[LDA] hafnium tungsten silicide Hf6WSi [Pm-3, #200]: energy of formation = -0.08 eV/atom
[PBEsol] ZrSnSe2S2 [P-4, #81], pressurized to 3 GPa: volume = 25.2 Å³/atom
[r2SCAN] lead zirconium tin oxide Pb2ZrSnO6 [Pm, #6], ε_biax = +1.5% in the (001) plane, all other strains zero: mean distance to the nearest neighbour = 2.113 Å, shortest distance from O to its first shell of neighbours = 2.011 Å, longest distance from O to its first shell of neighbours = 2.230 Å
[vdW-DF] magnesium scandium nitride MgSc2N [P6_3/mmc, #194], -3% (0001) biaxial strain: computed band gap = 0.00 eV
[TPSS] Ge7C [P-43m, #215]: density of states within about 0.2 eV of the Fermi level = 0.084 states/eV per atom
[r2SCAN] zirconium chromium tungsten nitride Zr2CrWN4 [C2/m, #12], lattice parameters set to Zr2TiWN4 values: mean distance to the nearest neighbour = 2.160 Å, mean distance from the Cr site to its 6 nearest neighbours = 2.118 Å
[HSE06] intermetallic Ti5Ni3 [Im-3m, #229]: density of states within about 0.2 eV of the Fermi level = 1.110 states/eV per atom
[HSE06] cadmium cobalt selenide CdCoSe2 [P-4m2, #115] (remark: not the ground state): computed band gap = 1.53 eV
[MACE-MPA-0 (machine-learned potential)] Sc5Rh4Cu [P4/mmm], +3% shear strain between [100] and [001]: energy relative to the unstrained cell = 2.363 meV/atom, shear stress = 1.494 GPa
[r2SCANh] Li4OBr2 [I4/mmm], +2% biaxial strain in the (110) plane, other dimensions held: computed band gap = 5.98 eV
[PBEsol] manganese bismuth oxide MnBiO4 [I4_1/amd, #141], spiral magnetic structure, 90° turn angle: largest spin moment on one atom = 1.609 μB, energy relative to the parallel start = 6.505 meV per Mn atom
[SevenNet-l3i5 (machine-learned potential)] intermetallic FeCoMnNi [P2/m, #10] (remark: not the ground state): energy of formation = -0.01 eV/atom
[r2SCANh] Sn3SSeTe [C2, #5], C2 atomic arrangement with 71% mixed pairs: computed band gap = 0.38 eV
[vdW-DF-cx] CaLaIrPt [Amm2]: volume = 22.7 Å³/atom
[mBEEF] Ni3Sn-type Ni3In (remark: doubtful): energy of formation = -0.08 eV/atom; vs measured: formation enthalpy = -46.93 kJ/mol (298.15 K, experimental value quoted from Schmid)
[TASK] H4Pb2CuO4I2 [P4mm, #99]: largest spin moment on one atom = 0.657 μB
[MACE-MPA-0 (machine-learned potential)] Ga4Al3As3Sb4 [R3m] (remark: without LO-TO splitting): top optical phonon = 331 cm-1
[PBEsol] YScO4 [Cm]: hole mass (harmonic mean over directions) = 1.817 m_e, shear modulus (Hill average) = 73.21 GPa, Young's modulus (Hill average) = 192.2 GPa, Poisson's ratio (Hill average) = 0.312, longitudinal speed of sound in a polycrystal = 7.525 km/s
[HSE06+D3(BJ)] SnTeSe4 [C2/m, #12]: volume = 25.0 Å³/atom
[r2SCAN+D3(BJ)] lutetium selenide LuSe5 [Cmcm, #63], -3% (010) biaxial strain: computed band gap = 0.00 eV
[PBEsol] GeSb4Se7 [P-3m1, #164] (remark: doubtful: the gap is so narrow that the bands may be crossed or inverted): computed smallest direct gap = 0.018 eV
[r2SCAN] silver copper fluoride AgCuF6 [R-3, #148]: energy of formation = -1.35 eV/atom
[r2SCAN] iron gallium germanide FeGa6Ge2 [P-62m, #189], lattice parameters set to FeAl6Ge2 values: density of states within about 0.2 eV of the Fermi level = 0.281 states/eV per atom, shear modulus (Hill average) = 38.51 GPa, Young's modulus (Hill average) = 102.7 GPa, elastic constant C11 = 171.3 GPa, elastic constant C12 = 108.6 GPa, elastic constant C13 = 52.83 GPa
[HSE06] intermetallic Co2PtMn [Pmmm, #47] (remark: not the ground state): density of states within about 0.2 eV of the Fermi level = 0.335 states/eV per atom, spin polarisation near the Fermi level = -46.73 %, largest spin moment on one atom = 3.724 μB
[r2SCAN] Hf5Pb [Cmmm]: density = 13.59 g/cm³, mean distance to the nearest neighbour = 3.075 Å, lattice constant a = 4.387 Å, lattice constant b = 14.21 Å, lattice constant c = 4.310 Å, mean distance from the Hf site to its first shell of neighbours = 3.298 Å
[PBEsol] tantalum molybdenum sulfide Ta2MoS6, ultrathin sheet: density of states within about 0.2 eV of the Fermi level = 0.591 states/eV per atom
[r2SCAN] Al5P3As2 [C2, #5], lattice parameters set to Ga5P3As2 values: mean distance to the nearest neighbour = 2.381 Å, mean distance from the Al site to its 4 nearest neighbours = 2.397 Å
[GW (G₀W₀@r2SCAN)] BTe3O3F15 [P6_3/m, #176], -1.5% (0001) biaxial strain: computed smallest direct gap = 9.091 eV
[TM] intermetallic CrPt3 [I4/mmm, #139], moments aligned ↑↑↓↓: net moment = 0.00 μB/atom; vs measured: CrPt3 (Cu3Au type, Pm-3m): saturation moment per atom = 0.545 μB (0 K, ordered state)
[PET-MAD-S 1.6 (machine-learned potential)] Ga2Al2As3Sb [R3m, #160]: elastic constant C44 = 32.60 GPa, Poisson's ratio (Hill average) = 0.252, Vickers hardness (empirical estimate) = 5.455 GPa, longitudinal speed of sound in a polycrystal = 4.875 km/s, transverse speed of sound in a polycrystal = 2.807 km/s, elastic Debye temperature = 319.8 K
[EAM (force field)] intermetallic Ag8Cu [P-3m1, #164]: volume = 16.6 Å³/atom
[r2SCAN] intermetallic MoCuAl2 [P4/mmm, #123]: volume = 13.9 Å³/atom